Crystal & Space group & System & Method & Remark & Result & experiment \\
\hline
Bi2Sb2Te3 & R-3m & - & r2SCAN+D4 & - & mass density 7.30 g/cm^3; decomposition energy (negative if stable) 16 meV atom⁻¹; density of states at the Fermi level 0.02 per eV per atom & - \\
Sr3CrRuO7 & I4mm & double counting: following, kelvin: 600 & PBEsol+DMFT at 600 K & - & spectral weight on magnetic ions normalised to the total at the poorer edge of the DMFT energy gap, assigned 0 if there is no gap or a broad band sets it 43 % & - \\
LaB2N3 & Cmc21 & - & r2SCAN meta-GGA & - & average volume per atom 12.4 Å³/atom & - \\
LiAcTiO4 & P4/nmm & - & r2SCAN meta-GGA & - & heat of formation -3.28 eV/atom & - \\
LaPtO₃ & No. 14 & - & HSE06 hybrid DFT & - & calculated minimum direct energy gap 2.52 eV & - \\
CsCdAs & No. 194 & - & HSE06 with spin-orbit coupling & - & calculated bandgap 0.44 eV & - \\
RbInH₂ & No. 51 & - & GW (G0W0 from r2SCAN) & - & calculated bandgap 1.78 eV & - \\
CaS₂O₆ & No. 166 & - & HSE06 hybrid DFT & - & net spin moment 0.00 μ_B/atom & - \\
TiSbI₃Cl₄ & No. 186 & gap: HSE06, wavelength: 589, thickness: 500 & r2SCAN+D4 with independent particles and HSE06's gap, at 589 nm & - & refractive index n at 589 nm (below the direct band gap) 2.38; refractive-index anisotropy Δn at 589 nm (when below the direct energy gap) 0.199 & - \\
Mn₃Ti₅O₁₂ & No. 1 & - & r2SCAN+U & - & calculated bandgap 0.71 eV & - \\
Fe3OsO8 & Cmmm & - & r2SCAN+U & - & net spin moment 0.00 μ_B/atom & - \\
MoO₃-II & No. 11 & - & r2SCAN+rVV10 & - & heat of formation -2.07 eV/atom & MoO3 (Pnma): formation enthalpy = -180 kcal/mol \\
Mn₅Co₃As₂ & No. 131 & - & r2SCAN meta-GGA & - & transport spin polarization for the optimal current direction 0.0 %; largest altermagnetic splitting between spin-up and spin-down bands 0.00 eV; average altermagnetic spin splitting 0.000 eV; E(lowest non-altermagnetic order) − E(lowest altermagnetic order) -36.8 meV per magnetic atom & - \\
Mn₂VO₄ & No. 8 & - & r2SCAN meta-GGA & - & largest local moment 3.99 Bohr magnetons; magnetization 0.00 T; magnitude of the spin polarization at the Fermi level 0.0 % & - \\
Sr2FeO3Br & P4/nmm & - & r2SCAN+U & - & net spin moment 0.00 μ_B/atom & - \\
Ni₆P & No. 63 & - & GGA-PBE & - & average volume per atom 11.0 Å³/atom & - \\
Sc(HF2)F2 & C2/m & - & r2SCAN meta-GGA & - & net spin moment 0.00 μ_B/atom & - \\
Ca₃In₂Te₄ & No. 164 & - & r2SCAN meta-GGA & - & mass density 4.87 g/cm^3; atomisation energy per atom 3.59 eV/atom & - \\
NaNbF₆ & No. 148 & - & r2SCAN meta-GGA & - & incompressibility 3 GPa & NaNbF6 (Fm-3m): bulk modulus = 14.6 GPa (high-pressure powder diffraction) \\
La₅Ni₂Sn & No. 69 & - & r2SCAN meta-GGA & - & net spin moment 0.00 μ_B/atom & - \\
CeTi₃N₅ & No. 63 & - & GGA-PBE & - & G 141.1 GPa; modulus of elasticity in tension 350 GPa & - \\
LiLuF4 & P4/nbm & - & r2SCAN meta-GGA & - & average volume per atom 11.3 Å³/atom & - \\
BiCl3 & Pnma & - & r2SCAN+D4 & without LO-TO splitting & highest Γ-point phonon frequency 308 1/cm & - \\
LiMnPdF₆ & No. 102 & - & r2SCAN meta-GGA & - & largest altermagnetic splitting between spin-up and spin-down bands 0.18 eV; average altermagnetic spin splitting 0.029 eV; E(lowest non-altermagnetic order) − E(lowest altermagnetic order) 2.9 meV per magnetic atom & - \\